DFT results

Measurements on AlO(OH) (Pnma) find a shear modulus of 117.2 GPa (by Brillouin spectroscopy, on a single crystal). Calculations on diaspore (AlO(OH)) (space group Pnma) with r2SCAN yield a shear modulus μ of 121 GPa and a Young's modulus of 289 GPa. Calculations on the Si$_{2}$SrZn$_{2}$ (103) surface (space group No. 139) with r2SCAN yield a surface energy γ of 0.8 J/m2.